orthorhombic Ba3Ni3As4 [Fmmm, No. 69] was studied in DFT-r2SCAN, where its ΔEf equals -0.9 eV per atom. When Ga2O3 (C2/m) is measured, the volume is 10.44 Å³/atom (273 K, diffraction). Within DFT-r2SCAN, κ-Ga2O3 [Pna21] is found to have a volume of 10 Å3/atom. BaLa5Ir3 [P21/m] was studied in DFT-r2SCAN (remark: the magnetic order is undecided), where its net magnetization equals 0.0 μ_B/atom. Y3RuSb6 [P1] was studied in r2SCAN+rVV10 (remark: the magnetic order is undecided), where its net magnetization equals 0.0 μ_B/atom. Within DFT-r2SCAN, the (210) surface plane of cubic Ba7Tc8O24 [Pm-3m, No. 221] is found to have a surface energy γ of 1.4 J/m². Within r2SCAN+rVV10, triclinic RhNbF8 [P-1, No. 2] is found to have a volume of 13 Å3/atom. Within r2SCAN+rVV10, orthorhombic SnSb2Se3S [Pnma, No. 62] is found to have a volume of 28 Å3/atom. tetragonal La3Mn2PN4 [P4/mmm, No. 123] was studied in r2SCAN with spin-orbit coupling in second variation, where its orbital magnetic moment of the most magnetic atom (r2SCAN) equals -0.010 Bohr magnetons. Within the learned potential PET-MAD, at its own relaxed structure and not DFT's, PtSi2P4 [P1] is found to have a MLIP-relaxed volume of 18.15 Å3/atom, a MLIP formation energy (MLIP-relaxed structures) of -0.230 eV per atom and a MLIP energy above competing phases (MLIP-relaxed structures) of 209 meV atom⁻¹. B20 CrGe [P213] (double counting: fixed, bands: pbesol, kelvin: 600) was studied in PBEsol+DMFT at 600 K with a fixed double counting, where its share of the density of states projected onto magnetic ions at the poorer gap edge in dynamical mean-field theory (0 if there is no gap or a wide band sets it) equals 0.00 %. Within DFT-r2SCAN, monoclinic KLaSi [P21/m, No. 11] is found to have a ΔEf of -0.5 eV per atom. Within DFT-r2SCAN, the (170) surface plane of orthorhombic LaFeGeSi [Cmcm, No. 63] is found to have a surface energy γ of 1.1 J/m². As measured, Ca2SiO4 (P21/c) has a density of 3.28 g/cm³ (β, 293 K). Within DFT (LDA), larnite (C2S) is found to have a theoretical density of 3.50 g/cm3 and an energy relative to competing phases of 5 meV atom⁻¹. orthorhombic CaCr6Sn [Cmcm, No. 63] (compare: mixture) was studied in BEEF-vdW against the same mixture relaxed again, where its BEEF-vdW energy relative to the mixture of competing phases equals 156 meV atom⁻¹. Within the RPA on formation and cohesion (on r2SCAN's orbitals), tetragonal Mg2CoRh5B2 [P4/mbm, No. 127] (remark: from ferromagnetic hcp Co) is found to have a ΔEf^RPA of -0.44 eV per atom. orthorhombic Zr5Al3C2 [Cmcm, No. 63] was studied in DFT-r2SCAN, where its ΔEf equals -0.7 eV per atom.